With LDA (VWN), we obtain for PtCu4 (R-3m) (+1.5% biaxial strain in the (0001) plane) an electronic DOS in a window of about ±0.2 eV centered on the Fermi energy of 0.348 states/eV per atom.
Calculations on Ni$_{6}$Ge$_{2}$P (P$\bar{6}$2m) with WC yield an electronic DOS in a window of about ±0.2 eV centered on the Fermi energy of 0.226 states/eV per atom.
Calculations on Ni2GaBi (Pmn21) (+1.5% uniaxial strain along [001]) with PW91 yield an electronic DOS in a window of about ±0.2 eV centered on the Fermi energy of 0.614 states/eV per atom.
With PBE, we obtain for fcc cobalt metal (+1.5% uniaxial strain along [111], other dimensions held) an electronic DOS in a window of about ±0.2 eV centered on the Fermi energy of 1.187 states/eV per atom, a Fermi-surface average of v$_{F}$ of 3.696 10⁵ m/s, a spin polarization ratio near the Fermi energy of -74.01 %, a highest spin magnetic moment among all atomic sites of 1.745 Bohr magnetons, a ΔE vs. the undeformed cell of 3.191 meV per atom and a uniaxial stress (tension positive) of 5.977 GPa. When Co (cubic close-packed (fcc), nanocrystalline, Fm-3m) is measured, the ordered moment is 1.8 μB (film, 21.6 nm, for Co, 300 K, SQUID magnetometry).
With PBEsol, we obtain for the lanthanum lutetium titanium oxide LaLuTi$_{2}$O$_{6}$ (I$\bar{4}$2m) an electronic DOS in a window of about ±0.2 eV centered on the Fermi energy of 0.567 states/eV per atom.
Calculations on the lead titanium tantalum oxide Pb$_{2}$TiTaO$_{6}$ (Fm$\bar{3}$m) (at 4 GPa) with PBE yield an electronic DOS in a window of about ±0.2 eV centered on the Fermi energy of 0.280 states/eV per atom.
Calculations on PtSSe (C2/m) (+4.5% biaxial strain in the (010) plane) with PBE+D3(BJ) (remark: doubtful) yield an electronic DOS in a window of about ±0.2 eV centered on the Fermi energy of 0.125 states/eV per atom.
Calculations on the strontium titanium zirconium oxide SrTi$_{2}$ZrO$_{6}$ (P4/mmm) with PBE yield an electronic DOS in a window of about ±0.2 eV centered on the Fermi energy of 0.479 states/eV per atom.
With AM05, we obtain for Ni2Pd (P-6m2) an electronic DOS in a window of about ±0.2 eV centered on the Fermi energy of 1.956 states/eV per atom, a spin polarization ratio near the Fermi energy of -80.39 % and a highest spin magnetic moment among all atomic sites of 0.829 Bohr magnetons.
With AM05, we obtain for the silver antimonide Ag$_{3}$Sb (P$\bar{6}$m2) (+1% biaxial strain in the (0001) plane) (remark: doubtful) an electronic DOS in a window of about ±0.2 eV centered on the Fermi energy of 0.354 states/eV per atom and a Fermi-surface average of v$_{F}$ of 9.566 10⁵ m/s.
Calculations on In$_{3}$AlSb$_{3}$As (Pmmm) (+1.6% uniaxial strain along [100], other dimensions held) with PBEsol yield an electronic DOS in a window of about ±0.2 eV centered on the Fermi energy of 0.544 states/eV per atom.
With PBE, we obtain for Au2Cu2InBi (I4mm) an electronic DOS in a window of about ±0.2 eV centered on the Fermi energy of 0.342 states/eV per atom.
With r²SCAN, we obtain for the strontium palladium antimonide SrPd$_{2}$Sb$_{2}$ (P4/nmm) (on the lattice of LaPd2Sb2) an electronic DOS in a window of about ±0.2 eV centered on the Fermi energy of 0.439 states/eV per atom.
With LDA, we obtain for the hafnium niobium carbide Hf$_{3}$Nb$_{3}$C$_{4}$ (P3m1) (at 12 GPa) an electronic DOS in a window of about ±0.2 eV centered on the Fermi energy of 0.551 states/eV per atom.
Calculations on CoNi$_{3}$GeSi$_{3}$ (Pm) (at 6 GPa) with PW91 yield an electronic DOS in a window of about ±0.2 eV centered on the Fermi energy of 0.262 states/eV per atom.
Calculations on the titanium tungsten molybdenum silicide TiWMoSi$_{6}$ (Fmm2) with WC yield an electronic DOS in a window of about ±0.2 eV centered on the Fermi energy of 0.323 states/eV per atom.
With PBEsol, we obtain for the hafnium zirconium nitride HfZrN$_{2}$ (C2/m) an electronic DOS in a window of about ±0.2 eV centered on the Fermi energy of 0.315 states/eV per atom.
Calculations on the potassium iridium molybdenum oxide K$_{2}$IrMoO$_{6}$ (P4/mmm) with AM05 yield an electronic DOS in a window of about ±0.2 eV centered on the Fermi energy of 0.414 states/eV per atom, a spin polarization ratio near the Fermi energy of 11.58 % and a highest spin magnetic moment among all atomic sites of 0.419 Bohr magnetons.
With PBE, we obtain for Hf$_{4}$Zr$_{3}$Mn intermetallic (Pmm2) (+2.25% shear strain between [001] and [010]) an electronic DOS in a window of about ±0.2 eV centered on the Fermi energy of 0.995 states/eV per atom, a spin polarization ratio near the Fermi energy of 9.39 %, a highest spin magnetic moment among all atomic sites of 3.267 Bohr magnetons, a ΔE vs. the undeformed cell of 1.084 meV per atom and a shear stress σ$_{s}$ of 0.678 GPa.
With rev-vdW-DF2, we obtain for the lead copper oxide PbCuO$_{2}$ (P4/nmm) (-0.8% biaxial strain in the (001) plane) an electronic DOS in a window of about ±0.2 eV centered on the Fermi energy of 0.255 states/eV per atom, a ΔE vs. the undeformed cell of 1.655 meV per atom and a ⟨σ$_{∥}$⟩ (tension positive) of -1.933 GPa.
With PBEsol, we obtain for the titanium tungsten nickel silicide Ti$_{2}$WNiSi$_{4}$ (Pm) (+2.4% biaxial strain in the (001) plane, other dimensions held) an electronic DOS in a window of about ±0.2 eV centered on the Fermi energy of 0.527 states/eV per atom and a ⟨σ$_{∥}$⟩ (tension positive) of 8.974 GPa.
Calculations on Sn$_{2}$Si$_{2}$CGe$_{3}$ (R3m) with LDA yield an electronic DOS in a window of about ±0.2 eV centered on the Fermi energy of 0.193 states/eV per atom.
With PBE+D3(BJ), we obtain for GeSi$_{3}$C$_{3}$Sn (Pm) (-1.6% biaxial strain in the (010) plane) an electronic DOS in a window of about ±0.2 eV centered on the Fermi energy of 0.060 states/eV per atom.
Calculations on Fe2PtNi (P2/m) (+3% uniaxial strain along [010]) with PBEsol yield an electronic DOS in a window of about ±0.2 eV centered on the Fermi energy of 0.976 states/eV per atom, a spin polarization ratio near the Fermi energy of -62.68 % and a highest spin magnetic moment among all atomic sites of 2.819 Bohr magnetons.
With rVV10, we obtain for Au$_{2}$Bi$_{2}$PNCl$_{2}$ (R3m) (at 1.5 GPa) an electronic DOS in a window of about ±0.2 eV centered on the Fermi energy of 0.316 states/eV per atom.
With PBE, we obtain for YPb$_{3}$ intermetallic (Pm$\bar{3}$m) an electronic DOS in a window of about ±0.2 eV centered on the Fermi energy of 0.621 states/eV per atom, a Fermi-surface average of v$_{F}$ of 6.195 10⁵ m/s, a VRH shear modulus G of 9.72 GPa, an isotropic Young's modulus in the Voigt–Reuss–Hill (VRH) scheme of 27.36 GPa, a C$_{11}$ of 53.77 GPa and a C$_{12}$ of 46.45 GPa.
Calculations on WMo intermetallic (Cmme) with r²SCAN yield an electronic DOS in a window of about ±0.2 eV centered on the Fermi energy of 0.490 states/eV per atom.
With PBE, we obtain for AuNi2 (I4/mmm) an electronic DOS in a window of about ±0.2 eV centered on the Fermi energy of 1.220 states/eV per atom, a Fermi-surface average of v$_{F}$ of 2.597 10⁵ m/s, a spin polarization ratio near the Fermi energy of -67.07 % and a highest spin magnetic moment among all atomic sites of 0.521 Bohr magnetons.
Calculations on HfW2N3 (I4/mmm) with r²SCAN (remark: doubtful) yield an electronic DOS in a window of about ±0.2 eV centered on the Fermi energy of 0.492 states/eV per atom.
Calculations on WP (tungsten monophosphide) (P$\bar{6}$m2) with optB88-vdW yield an electronic DOS in a window of about ±0.2 eV centered on the Fermi energy of 0.402 states/eV per atom, a Fermi-surface average of v$_{F}$ of 6.506 10⁵ m/s, a VRH shear modulus G of 140.4 GPa, an isotropic Young's modulus in the Voigt–Reuss–Hill (VRH) scheme of 350.4 GPa, a C$_{11}$ of 362.7 GPa and a C$_{12}$ of 128.0 GPa.
Calculations on α-elemental tin (Fd$\bar{3}$m) with r2SCAN+SOC yield an electronic DOS in a window of about ±0.2 eV centered on the Fermi energy of 0.041 states/eV per atom.
Calculations on Au$_{3}$CuSn$_{4}$ intermetallic (P2/m) with LDA yield an electronic DOS in a window of about ±0.2 eV centered on the Fermi energy of 0.342 states/eV per atom.